NaFeO3 (R-3) | r²SCAN | volume per atom: 10.9 Å³/atom
V4O3(PO4)2 (P-1) | r²SCAN+rVV10 | volume per atom: 10.4 Å³/atom
sodium silver aluminum sulfide (NaAgAl₂S₄) (Pc) | r²SCAN | volume per atom: 22.2 Å³/atom
potassium lithium cadmium sulfide (K₈Li₈Cd₃S₁₁) (R3m) | r²SCAN+rVV10 | volume per atom: 22.6 Å³/atom
cesium potassium oxide (Cs₃KO) (P6₃/mmc) | PBE | volume per atom: 66.4 Å³/atom
thallium cadmium selenide (Tl₂Cd₃Se₄) (Ibam) | r²SCAN+rVV10 | volume per atom: 28.3 Å³/atom
ideal beta-cristobalite beryllium difluoride | r²SCAN+rVV10 | volume per atom: 15.0 Å³/atom; vs lab value: BeF2 (P6222): volume = 12.43 Å³/atom (diffraction)
RbYbPt₃ intermetallic (P3̄m1) | r²SCAN | volume per atom: 23.5 Å³/atom
LiAs₅O₁₂ (P2₁/m) | r²SCANh | volume per atom: 10.8 Å³/atom
LiLaTiO4 (I-4) | r²SCAN | volume per atom: 13.3 Å³/atom; vs lab value: LiLaTiO4 (P4/nmm): volume = 12.28 Å³/atom (diffraction)
K3Sn2HO3 (P-3m1) | vdW-DF3-opt2 | volume per atom: 23.5 Å³/atom
Pd₃SeS₃Cl₂ (Cm) | r²SCAN+rVV10 | volume per atom: 20.5 Å³/atom
Cs2FeO4 (P-3m1) | r²SCAN+rVV10 | volume per atom: 21.0 Å³/atom
ytterbium arsenide (Yb₃As₂) (R3̄) | r²SCAN | volume per atom: 25.5 Å³/atom
Bi₂NBr₂F (P4̄m2) | r²SCAN+rVV10 | volume per atom: 21.3 Å³/atom
zirconium niobium nitride (Zr₂NbN₂) (P4/nmm) | r²SCAN | volume per atom: 13.5 Å³/atom
cesium vanadium bromide (Cs₂VBr₆) (I4/mmm) | r²SCAN+U+rVV10 | volume per atom: 32.9 Å³/atom
potassium magnesium nickel hydride (KMg₂NiH₈) (P3̄m1) | r²SCAN | volume per atom: 11.0 Å³/atom
Cr₂Se₂BrCl (P3m1) | r²SCAN+rVV10 | volume per atom: 22.1 Å³/atom
cotunnite-type lead dibromide | HSEsol | volume per atom: 30.1 Å³/atom; vs lab value: volume = 30.32 Å³/atom (diffraction)
Dy₂TbO₃Cl₃ (Cmme) | PBE | volume per atom: 17.2 Å³/atom
skutterudite rhodium triarsenide | PBE | volume per atom: 19.6 Å³/atom; vs lab value: volume = 18.86 Å³/atom (diffraction)
α-quartz-type aluminum orthophosphate | r²SCAN | volume per atom: 12.9 Å³/atom; vs lab value: volume = 12.89 Å³/atom (diffraction)
TlLuCo2O6 (Pmc21) | r²SCAN | volume per atom: 10.2 Å³/atom
lanthanum rhenium oxide (La₅Re₂O₁₁) (P1) | r²SCAN | volume per atom: 16.1 Å³/atom
copper(I) orthovanadate (I4̄2m) | r²SCAN+rVV10 | volume per atom: 11.3 Å³/atom
Mg₂Au intermetallic (Pnma) | r²SCAN | volume per atom: 19.0 Å³/atom; vs lab value: volume = 19.01 Å³/atom (diffraction)
Ba(OH)2·H2O (Cm) | r²SCAN+rVV10 | volume per atom: 10.0 Å³/atom
lithium copper zinc oxide (Li₄CuZnO₄) (Imm2) | r²SCAN | volume per atom: 9.4 Å³/atom
yttrium manganese iron oxide (Y₂MnFeO₆) (P31m) | r²SCAN+U | volume per atom: 12.5 Å³/atom
rubidium sodium cobalt oxide (RbNaCoO₃) (C2/c) | r²SCAN+U | volume per atom: 14.1 Å³/atom
barium metasilicate (I4̄) | r²SCAN | volume per atom: 16.6 Å³/atom